First-principles data

We ran AM05 on monoclinic Pb₃SnS₄ (space group C2/m) (ordered, space group C2/m, 46% unlike pairs) (remark: doubtful: it includes the strain energy of another functional's geometry) and found that its formation energy is -0.53 eV per atom.
When rhombohedral LaCu₂Ga (space group R-3m) is calculated with AM05, the formation energy is -0.32 eV per atom.
We ran r2SCAN meta-GGA on monoclinic SrNiCuAu (space group Pm) and found that its calculated band gap is 0.00 eV.
When tetragonal PdTa₂O₆ (space group P-42₁m) is calculated with GGA-PBEsol, the volume is 11.9 Å³ per atom.
We ran GGA-PBEsol on UIrGa5 (space group P4/mmm) (+1.5% uniaxial strain along [100]) and found that its lowest optical phonon at the zone centre (negative if imaginary) is 99.09 cm⁻¹.
When orthorhombic Ta₂P (space group Pnma) is calculated with r2SCAN meta-GGA, the density of states within about 0.4 eV of the Fermi level is 0.519 states/eV per atom.
We ran r²SCAN+D3(BJ) on monoclinic C₃H₉ClSi (space group P2₁/m) ((100) in-plane biaxial strain of +1%) and found that its volume is 11.0 Å³ per atom. In the lab, unstrained C3H9ClSi (P21/m) shows a volume of 11.72 Å³/atom (157 K, diffraction).
When CuPt-ordered GaP₀.₅As₀.₅ (at 0.5 gigapascals) is calculated with r2SCAN meta-GGA, the volume is 21.3 Å³ per atom.
When orthorhombic C₄H₆N₂S₂Pb (space group Pmmn) is calculated with rVV10 (remark: without LO-TO splitting), the highest zone-center phonon frequency is 3127 cm⁻¹.
We ran DFT-LDA on orthorhombic CoNiAg₁₄ (space group Cmmm) and found that its net magnetic moment is 0.08 μB per atom.
When trigonal Al₂B₆N₅P₃ (space group P3m1) is calculated with SevenNet-0 (machine-learned potential), the elastic constant C44 is 73.37 GPa, the Poisson's ratio (Hill average) is 0.390, the longitudinal speed of sound in a polycrystal is 9.585 km/s, the transverse speed of sound in a polycrystal is 4.073 km/s and the elastic Debye temperature is 654.1 K.
When tetragonal Cu₃AsTe₄ (space group I-42m) (shear strain of +1.5% between the [110] and [001] directions) is calculated with rVV10, the calculated band gap is 0.00 eV.
When orthorhombic Ni₃Cu (space group Pmmn) is calculated with GGA-PBEsol, the formation energy is 0.05 eV per atom.
We ran r2SCAN meta-GGA on Ga3BP2Sb2 (space group Cm) (+3% shear strain between [100] and [010]) and found that its mean distance to the nearest neighbour is 2.284 Å, its shortest distance from Ga to its first shell of neighbours is 2.341 Å and its longest distance from Ga to its first shell of neighbours is 2.658 Å.
We ran HISS+SOC on rhombohedral Cd₃PbS₂Te₂ (space group R3m) (at the lattice parameters of Cd₃HgS₂Te₂) and found that its calculated smallest direct gap is 1.442 eV.
When CoPtSe4 (space group C2/m) is calculated with HSE06 hybrid DFT (remark: doubtful: it includes the strain energy of another functional's geometry), the energy relative to the P2/m order is 0.763 meV/atom.
We ran PET-OMat-S (machine-learned potential) on Mn2W7 (space group P-3m1) and found that its elastic constant C44 is 103.3 GPa, its Poisson's ratio (Hill average) is 0.309, its longitudinal speed of sound in a polycrystal is 4.848 km/s, its transverse speed of sound in a polycrystal is 2.548 km/s and its elastic Debye temperature is 343.4 K.
We ran GGA-PBEsol on hexagonal KNbS₂ (space group P-6m2) and found that its bulk modulus is 78 GPa.
When hexagonal W₃Te₄ (space group P6₃/m) is calculated with r2SCAN meta-GGA, the formation energy is 0.27 eV per atom.
We ran SevenNet-0 (machine-learned potential) on CsUAuTe3 (space group Cmcm) (+1.2% biaxial strain in the (010) plane) and found that its volume is 38.3 Å³ per atom.
When IrNi5 (space group P-62m) is calculated with AM05+SOC, the net magnetic moment is 0.59 μB per atom.
When cubic CuVO₃ (space group Im-3) ((111) in-plane biaxial strain of +1.6%) is calculated with MACE-MPA-0 (machine-learned potential) (remark: doubtful: the cells may differ in a second way, such as a distortion that only some of them made, so their differences needn't come from the stated change), the volume is 10.2 Å³ per atom.
When cubic TaCoNiPt (space group F-43m) is calculated with HSE06 hybrid DFT (remark: doubtful: the cell is unstable against strain in DFT), the elastic constant C11 is 173.5 GPa, the elastic constant C12 is 307.8 GPa and the elastic constant C44 is 125.0 GPa.
We ran GGA-PBEsol on Ni8CuAu3 (space group P-6m2) (at 3 GPa) and found that its lattice constant a is 4.151 Å, its lattice constant c is 9.848 Å, its density is 12.70 g/cm³, its mean distance to the nearest neighbour is 2.394 Å, its shortest distance from Cu to its first shell of neighbours is 2.342 Å and its longest distance from Cu to its first shell of neighbours is 2.673 Å.
We ran r2SCAN meta-GGA on tetragonal Bi₃O₄I (space group P4/mmm) and found that its mean electron effective mass is 0.24 electron masses.
We ran GAM on CdHg3S4 (space group R3m) (+2.4% uniaxial strain along [11-20]) (remark: doubtful: the gap is so narrow that the bands may be crossed or inverted) and found that its calculated band gap is 0.06 eV.
We ran MACE-MPA-0 (machine-learned potential) on hexagonal Mg₂Ga₂O₅ (space group P6₃/mmc) (remark: without LO-TO splitting) and found that its highest zone-center phonon frequency is 622 cm⁻¹.
When Ba2AsBr (space group R-3m) is calculated with HSE06 hybrid DFT (remark: doubtful: two programs disagree under PBEsol), the lattice constant c is 23.70 Å.
We ran r2SCAN meta-GGA on monoclinic Cr₂Mn (space group C2/m) ((010) in-plane biaxial strain of +1.5%) and found that its density of states within about 0.2 eV of the Fermi level is 1.153 states/eV per atom, its energy relative to the unstrained cell is 8.804 meV/atom and its mean in-plane stress, positive in tension is 8.272 GPa.
We ran DFT-LDA on monoclinic SnHg₂Zn₃Se₆ (space group C2) and found that its density of states within about 0.4 eV of the Fermi level is 0.167 states/eV per atom.
When rhombohedral Cd₃Be₂Se₄Te (space group R3m) (under uniaxial strain of +3% in the [0001] direction) is calculated with r2SCAN meta-GGA, the energy relative to the unstrained cell is 6.681 meV/atom and the uniaxial stress, positive in tension is 2.874 GPa.
When tetragonal Mn₅Fe₂Co₃ (space group P4/mmm) ((100) in-plane biaxial strain of +1%) is calculated with GGA-PBEsol, the volume is 11.0 Å³ per atom.